With r2SCAN meta-GGA, we obtain for CrNi3Cu (C2/c) a V/N of 11.1 Å³/atom.
With r2SCAN+rVV10, we obtain for Fr2TlLaCl6 (Fm-3m) a V/N of 38.5 Å³/atom.
Calculations on Fe5Ni2Pt (I4/mmm, no. 139) with r2SCAN meta-GGA yield a V/N of 12.2 Å³/atom.
With r2SCAN+rVV10, we obtain for Tl2PdAs2Se6 (P-3, no. 147) a V/N of 26.0 Å³/atom.
Calculations on C2H6MnO6P2 (P-1, no. 2) with r2SCAN+rVV10 yield a V/N of 9.4 Å³/atom. In experiments on it, the volume is 9.61 Å³/atom (298 K, diffraction).
With r2SCAN meta-GGA, we obtain for Ca3(SO4)3·2H2O (C2, no. 5) a V/N of 11.0 Å³/atom.
With r2SCAN meta-GGA, we obtain for Pd6CuSn2 (P42/mnm) a V/N of 15.6 Å³/atom.
With r2SCAN meta-GGA, we obtain for TaZn2Al5 (C2/m) a V/N of 15.8 Å³/atom.
Calculations on RuBiSb (P21/c, no. 14) with r2SCAN meta-GGA yield a V/N of 22.8 Å³/atom.
Calculations on BaSn2Te4 (I422, no. 97) with r2SCAN+rVV10 yield a V/N of 37.7 Å³/atom.
Calculations on RuRh (P-6m2, no. 187) with r2SCAN meta-GGA yield a V/N of 13.6 Å³/atom.
Calculations on SrCu2GaAl2 (Cmcm, no. 63) with r2SCAN meta-GGA yield a V/N of 18.1 Å³/atom.
Calculations on Ti2Co3 (I4/mmm, no. 139) with r2SCAN meta-GGA yield a V/N of 12.9 Å³/atom.
Calculations on TiMn5Al4 (P4/mmm, no. 123) with r2SCAN meta-GGA yield a V/N of 14.1 Å³/atom.
Calculations on Rb2HoGaI6 (R-3, no. 148) with r2SCAN+rVV10 yield a V/N of 43.3 Å³/atom.
With r2SCAN meta-GGA, we obtain for AgAl4 (I4/mmm, no. 139) a V/N of 16.2 Å³/atom.
With r2SCAN meta-GGA, we obtain for La2PdZn7 (P-4m2, no. 115) a V/N of 19.3 Å³/atom.
With r2SCAN meta-GGA, we obtain for YZnSi (I41md, no. 109) a V/N of 19.6 Å³/atom.
With r2SCAN+rVV10, we obtain for Ba2ZnSb2 (Ibam, no. 72) a V/N of 35.5 Å³/atom. In the lab, Ba2ZnSb2 (Ibam) shows a volume of 35.37 Å³/atom (200 K, diffraction).
With r2SCAN+rVV10, we obtain for Cs2Th2SnTe6 (C2/m, no. 12) a V/N of 44.4 Å³/atom.
With r2SCAN meta-GGA, we obtain for Ba3CuZn3 (C2/m, no. 12) a V/N of 30.8 Å³/atom.
Calculations on GdCuAl (P-62m, no. 189) with r2SCAN meta-GGA yield a V/N of 19.3 Å³/atom.
Calculations on BaMgHgCl6 (P312, no. 149) with r2SCAN+rVV10 yield a V/N of 28.4 Å³/atom.
With r2SCAN meta-GGA, we obtain for HfTa2Mo (P4/mmm, no. 123) a V/N of 18.4 Å³/atom.